Calculated properties

* MgHfZr4N6 (space group P-3m1): r2SCAN meta-GGA modulus of rigidity 148 GPa, Young's modulus E 368 GPa
* MgTi₄C₃N₂ (space group R3̄m): r2SCAN meta-GGA modulus of rigidity 185 GPa, Young's modulus E 442 GPa
* In₆MoO₁₂ (space group R3̄), neutral oxygen vacancy: r2SCAN meta-GGA net moment change per monovacancy (ΔM_vac) 2 μB
* Ba₆ZnSnO₂ (space group Imm2): r2SCAN meta-GGA net magnetization 0.00 μ_B/atom
* Mg₃In₂Cl₈ (space group P6₃/mmc): r2SCAN+rVV10 net magnetization 0.00 μ_B/atom
* Na₂Cd(101̄1) slab (space group P6₃/mmc): r2SCAN+rVV10 WF 2.76 eV
* SrMgB₂O₅ (space group P2₁/c): r2SCAN+U, scaled to measurement Mn²⁺ luminescence energy from r2SCAN+U 1.56 eV
* ordered In₀.₅Al₀.₅Te (space group I4/mcm): r2SCAN+rVV10 formation energy per atom -0.45 eV/atom
* NaPtSc₆I₁₂ (space group R3̄): HSE06 hybrid DFT calculated energy band gap 0.66 eV
* VO(AsO₄) (space group P4/n): r2SCAN+rVV10 bulk elastic modulus 54 GPa
* Rh2O3(II)-type Ga₂O₃: r2SCAN meta-GGA mean atomic volume 9.4 Å^3/atom; vs experimental value: Ga2O3 (C2/m): volume = 10.44 Å³/atom (273 K, diffraction)
* K₂Mo₆N₉ (space group P6̄2m): r2SCAN meta-GGA mean atomic volume 12.1 Å^3/atom
* Ba₂(BO₃)Br (space group P3̄m1): r2SCAN+rVV10 crystal density 4.77 g/cm³, energy relative to competing phases -15 meV per atom, E_coh 5.97 eV/atom
* TaNb₂Pb (space group P4/nmm): r2SCAN meta-GGA mean atomic volume 21.1 Å^3/atom
* Sc2Zr7O2N8 (space group R-3m): r2SCAN meta-GGA formation energy per atom -2.19 eV/atom
* triclinic NiV₂O₆: r2SCAN meta-GGA bulk elastic modulus 113 GPa